{"compound": "Al2CoCu", "space_group": "P4/mmm", "system": "Cu_Co^{×} center, 32-atom cell, from the pure elements", "method": "PW91", "remark": "doubtful: it includes the strain energy of another functional's geometry", "E_form [eV]": 0.89}
{"compound": "As2F12KRb", "space_group": "P-1", "system": "Sb_As center, 1 in 4", "method": "PBE0@PBE", "calculated largest spacing between adjacent energy levels near the Fermi level [eV]": 8.377, "calculated occupied-unoccupied gap [eV]": 8.377}
{"compound": "CrB4 (chromium tetraboride)", "space_group": "Immm", "system": "(110) surface, 4.8 Å film", "method": "SevenNet-0 (machine-learned potential)", "specific surface energy [J/m2]": 2.52}
{"compound": "HfIr2Si4Ti", "space_group": "Pm", "system": "Zn_Si center (site 4 of 4), under +2% of biaxial strain in the (001) plane (on the ordered crystal's own axes), 12.5% Zn", "method": "PBEsol", "density of states within about 0.4 eV of the Fermi energy [states/eV per atom]": 0.505}
{"compound": "Ga4Sb3As", "space_group": "P-43m", "method": "PBEsol", "density [g/cm^3]": 5.517, "mean nearest-neighbour (NN) spacing [angstrom]": 2.554, "lattice constant a [angstrom]": 6.004, "average nearest-neighbor distance around As (CN = 4) [angstrom]": 2.507, "average nearest-neighbor distance around Sb (CN = 4) [angstrom]": 2.632}
{"compound": "CoFe", "space_group": "P-6m2", "method": "PET-OMat-S (machine-learned potential)", "remark": "not the ground state", "V/N [Å^3/atom]": 10.0, "observed": "CoFe (Pm-3m): volume 11.66 Å³/atom (diffraction)"}
{"compound": "Hf3MoN6Ti2", "space_group": "P-62m", "method": "LDA", "density of states within about 0.4 eV of the Fermi energy [states/eV per atom]": 0.347, "mixing energy relative to HfTiN2 and HfMoN2 in the P-6m2 structure [meV/atom]": -45.14}
{"compound": "C2NbTi", "space_group": "R-3m", "method": "PBEsol", "E_form [eV atom⁻¹]": -0.81}
{"compound": "(100)-oriented AlGa2P3 surface", "space_group": "Cmc21", "system": "17.5 Å film", "method": "PBE0@PBE", "calculated energy gap [eV]": 2.96}
{"compound": "Al4PAs2Sb", "space_group": "Cm", "method": "PBEsol", "E_form [eV atom⁻¹]": -0.36}
{"compound": "AlGaO6Sc2", "space_group": "R3", "method": "PBEsol", "remark": "doubtful", "hole effective mass (harmonic mean over directions) [m_e]": 1.070}
{"compound": "alpha-cristobalite silicon(IV) oxide", "space_group": "P41212", "system": "V_Si^{×} center, 24-atom cell", "method": "HSE06@PBE", "calculated largest spacing between adjacent energy levels near the Fermi level [eV]": 3.770, "calculated occupied-unoccupied gap [eV]": 2.116, "net magnetic moment of the simulation cell (spin only) [μ_B]": 4, "largest atomic spin magnetic moment [μ_B]": 0.565, "observed": "undoped SiO2 (phase not stated): band gap 9.0 eV (300 K)"}